Calculated properties

We ran r²SCAN on CaGdO<sub>2</sub> (R-3m) and found that its volume is 14.1 Å³/atom.
We ran r²SCAN on B11 ZrAg (P4/nmm) and found that its volume is 20.0 Å³/atom. As measured, it has a volume of 19.85 Å³/atom (diffraction).
When NaAuF<sub>4</sub> (I4/mcm) is calculated with PBE0, the volume is 14.4 Å³/atom. Measurements on NaAuF4 (I4/mcm) find a volume of 13.90 Å³/atom (diffraction).
We ran r²SCAN on Ba4ZnO (Cmcm) and found that its volume is 44.9 Å³/atom.
When MgZn4Te5 (P3m1) is calculated with HSEsol, the volume is 29.0 Å³/atom.
We ran r²SCAN on ordered In<sub>1.75</sub>Ga<sub>0.25</sub>O<sub>3</sub> (C2/c) and found that its volume is 12.7 Å³/atom.
When Ge<sub>2</sub>Te<sub>3</sub> (R-3c) is calculated with HSEsol, the volume is 32.8 Å³/atom.
We ran r2SCAN+rVV10 on irarsite (IrAsS) (P2<sub>1</sub>3) and found that its volume is 16.2 Å³/atom.
When Y<sub>3</sub>Ag<sub>2</sub> (P4/mbm) (spin-restricted) is calculated with r2SCAN+rVV10, the volume is 26.1 Å³/atom.
When K2WO4 (C2/m) is calculated with r²SCAN, the volume is 18.3 Å³/atom. Measurements on K2WO4 (C2/m) find a volume of 18.36 Å³/atom (diffraction).
When Ca<sub>3</sub>La<sub>2</sub>Sb<sub>3</sub>O<sub>14</sub> (C2/m) is calculated with r²SCAN, the volume is 13.7 Å³/atom.
We ran r2SCAN+U on Y2MnFeO6 (P21/c) and found that its volume is 11.3 Å³/atom.
We ran r²SCAN on CaRe<sub>2</sub>Si<sub>2</sub> (Imma) and found that its volume is 17.9 Å³/atom.
When LiVN<sub>2</sub> (Pna2<sub>1</sub>) is calculated with r²SCAN, the volume is 11.2 Å³/atom.
We ran r²SCAN on rhombohedral LaAlO<sub>3</sub> (R-3c) and found that its volume is 10.9 Å³/atom. Experiment gives it a volume of 10.85 Å³/atom (diffraction).
When TaNi<sub>3</sub> (Pmmn) is calculated with r²SCAN, the volume is 12.0 Å³/atom. Measurements on it find a volume of 12.22 Å³/atom (diffraction).
We ran r2SCAN+U+rVV10 on CaMoO3 (Pnma) and found that its volume is 11.9 Å³/atom. Measurements on it find a volume of 11.84 Å³/atom (diffraction).
We ran HSEsol on MgCoF<sub>6</sub> (R-3) and found that its volume is 12.7 Å³/atom.
We ran PBEsol on CaAl2O4 (P21/c) and found that its volume is 12.4 Å³/atom. Experiment gives CaAl2O4 (P21/c) a volume of 12.76 Å³/atom (diffraction).
We ran r2SCAN+rVV10 on ordered GaAs<sub>0.75</sub>P<sub>0.25</sub> (P-43m) and found that its volume is 21.9 Å³/atom.
When ordered Mg<sub>0.5</sub>Cd<sub>0.5</sub>Se (I-42d) is calculated with r2SCAN+rVV10, the volume is 27.1 Å³/atom.
When PdSnS (P2<sub>1</sub>3) is calculated with r²SCAN, the volume is 19.6 Å³/atom.
When Ca4NdO(BO3)3 (Cm) is calculated with r2SCAN+rVV10, the volume is 12.6 Å³/atom.
We ran r2SCAN+rVV10 on Ba2CeAg2S5 (C2/m) and found that its volume is 25.2 Å³/atom.
When BaCu<sub>2</sub>GeSe<sub>4</sub> (P3<sub>1</sub>21) is calculated with r²SCAN, the volume is 25.0 Å³/atom.
When NbNi<sub>4</sub>Ag (F-43m) is calculated with r²SCAN, the volume is 12.5 Å³/atom.
We ran r2SCAN+rVV10 on Sr<sub>9</sub>Bi<sub>3</sub>N<sub>2</sub> (P-3m1) and found that its volume is 31.2 Å³/atom.
We ran r²SCAN on Ba<sub>3</sub>PdIn<sub>2</sub> (C2/c) and found that its volume is 38.1 Å³/atom.
We ran r²SCAN on Ti<sub>9</sub>SnO<sub>20</sub> (I-4) and found that its volume is 11.6 Å³/atom.
When BiCu<sub>3</sub>Mg<sub>2</sub>O<sub>6</sub> (R-3c) is calculated with r²SCAN, the volume is 12.6 Å³/atom.
When Pd5TlAs (P4/mmm) is calculated with r²SCAN, the volume is 16.5 Å³/atom.
We ran r²SCAN on δ1-LiZnPO<sub>4</sub> and found that its volume is 11.8 Å³/atom. Experiment gives LiZnPO4 (Cc) a volume of 12.02 Å³/atom (diffraction).